r²SCAN+rVV10 gives a (10-10)-oriented surface of PrNHCl (space group P6_3mc, hexagonal) a surface energy γ of 0.91 J/m². AMSET without the carriers' screening of phonons (r²SCAN's bands fitted to HSE06's, with spin-orbit coupling) gives Cu2MgGeTe4 (space group I-42m) a hole mobility at 600 K (AMSET) of 145 cm²/(V s), a maximum p-type power factor at 600 K from AMSET of 34.2 μW/(cm K²), a Seebeck coefficient calculated with AMSET at 600 K and a hole concentration of 10¹⁹ cm⁻³ of 353 μV K⁻¹, a dimensionless figure of merit at 600 K, optimized over hole concentration, for an assumed phonon thermal conductivity of 1.17, a μ_h (AMSET, 600 K, second-best axis) of 135 cm²/(V s) and a polar optical phonon scattering rate of holes in the pure crystal at 600 K of 22.0 per ps. Boltzmann equation in r²SCAN predicts that ordered Mg0.75Zn0.25O (space group Pm-3m, cubic) has a fraction of the phonon thermal conductivity carried by interband tunneling at room temperature (r2SCAN BTE) of 2.68 %, a κ_L anisotropy (max/min) at room temperature from the r²SCAN phonon BTE of 1.00, a 300 K lattice thermal conductivity (LTC) in the lowest-κ direction from r2SCAN Boltzmann transport calculations of 23.12 W/(m K), a r2SCAN Boltzmann-equation mean phonon linewidth relative to frequency at room temperature of 1.52 %, a lattice thermal conductivity (κ_xx + κ_yy + κ_zz)/3 at room temperature (r2SCAN, BTE) of 23.12 W/(m K) and a r²SCAN κ_l,avg at room temperature and grain size d = 20 nm of 7.23 W/(m K). DFT-PBEsol predicts that zinc-blende CoN has a formation energy per atom of -0.03 eV per atom. r²SCAN+rVV10 gives a (1 0 0)-oriented surface of Y3NbO (space group Pm-3m, cubic) a surface energy γ of 1.25 J/m². r²SCAN with independent particles and HSE06's gap, where absorption reaches 1 per μm gives MgP2 (space group Pna2_1, orthorhombic) (gap: HSE06, wavelength: 589, thickness: 500) (remark: by direct transitions alone, 0.28 eV above the indirect gap) an absorption onset (α = 1 μm⁻¹) of 2.32 eV. DFT (r2SCAN) predicts that Zr4Os2In5 (space group Pbam, orthorhombic) has a density of 9.45 g cm⁻³, a decomposition energy (negative if stable) of 50 meV/atom, an energy of cohesion of 5.04 eV per atom and a density of states at the Fermi energy of 0.49 per eV per atom. strained cells' levels (r²SCAN, without spin-orbit coupling) predicts that Ga4SnSb2Te (space group I-4, tetragonal) (temperature: 900, bands: hse06, carriers: electrons, doping: 19) has a CBM deformation potential E_def of 5.2 eV. hybrid DFT (HSE06) predicts that CuMg2GaS4 (space group I-42m, tetragonal) has a calculated band gap of 2.98 eV. hybrid DFT (HSE06) predicts that K2CuSb (space group Cmcm, orthorhombic) has a calculated E_g (direct) of 1.98 eV. DFT (r2SCAN) predicts that Nb2Cr2C3 (space group C2/m) has a max. atomic moment of 1.20 μ_B, a saturation magnetization of 0.00 T, an absolute value of the spin polarization at E_F of 0.00 % and a lowest energy among non-FM spin configurations, referenced to FM of -45 meV per magnetic atom. DFT (r2SCAN) predicts that a (1 0 0)-oriented surface of TaNb12Al3 (space group Pmmm, orthorhombic) has a surface energy γ of 2.33 J/m². Meep, on r²SCAN predicts that Mo6FeNi3N2 (space group P2_1, monoclinic) has a dense-line contrast of the mask of 93.0 % and a best focus (BF) difference between two pitches on the photomask of 9.3 nm. r²SCAN+U+rVV10 gives CoSb(PO4)2 (space group P-1, triclinic) a density of 4.24 g cm⁻³ and a decomposition energy (negative if stable) of 58 meV/atom. phonons alone in r²SCAN, at 300 K predicts that ScTi2N (space group Cmmm, orthorhombic) has a conduction-electron mean free path at room temperature calculated with r2SCAN plus any correction for spin-orbit interaction of 4.0 nm and a ρ_ph(300 K) from r2SCAN with any SOC correction of 31.88 μΩ cm. r²SCAN+rVV10 predicts that InGeTe3 (space group P-31m) has a calculated E_g (direct) of 0.97 eV. rev-vdW-DF2 gives fergusonite YNbO4 (space group C2/c, monoclinic) a formation energy per atom of -3.37 eV per atom. DFT (r2SCAN) gives MnRuP (space group Pnma, orthorhombic) an average volume per atom of 13.5 Å^3/atom. DFT (r2SCAN) gives Zr5Al2C3 (space group R-3m) a shear modulus G of 107 GPa and a modulus of elasticity in tension of 256 GPa. DFT (r2SCAN) gives AuScO2 (space group P63/mmc) a r2SCAN-BTE κ_l ∥ a at room temperature of 15.30 W/(m K), a component of the lattice thermal conductivity tensor along b at room temperature (DFT-r2SCAN, BTE) of 15.30 W/(m K), a c-axis lattice thermal conductivity at room temperature from the Boltzmann transport equation with r2SCAN of 24.95 W/(m K), a phonon mean free path at which the normalized cumulative κ_L reaches 0.5 (BTE with r2SCAN, T = 300 K) of 57.2 nm, an isotropic average of the lattice thermal conductivity tensor at room temperature without isotopic disorder (phonon Boltzmann equation, r2SCAN meta-GGA) of 18.53 W/(m K) and a Γ_4ph/Γ_total of heat-carrying phonons at room temperature (r2SCAN, BTE) of 11.4 %. DFT (r2SCAN) gives merenskyite (PdTe2) a bulk resistivity at room temperature of 23.3 μΩ cm. Experiment gives it a resistivity of 23 μΩ cm (single crystal, 295 K, electrical transport). r²SCAN, with independent particles gives HfS (space group Fm-3m, cubic) an extinction coefficient κ of the film at a wavelength of 365 nm of 2.35 and a n_film(365 nm) of 0.53. DFT (r2SCAN) predicts that NbMnGe (space group P-62m) has a max. atomic moment of 3.28 μ_B, a saturation magnetization of 0.00 T, an absolute value of the spin polarization at E_F of 0.00 % and a lowest energy among non-FM spin configurations, referenced to FM of -38 meV per magnetic atom. r²SCAN+rVV10 predicts that a (1 0 0)-oriented surface of ordered Mg0.5Zn0.5S (space group Pna2_1, orthorhombic) has a surface energy γ of 0.67 J/m².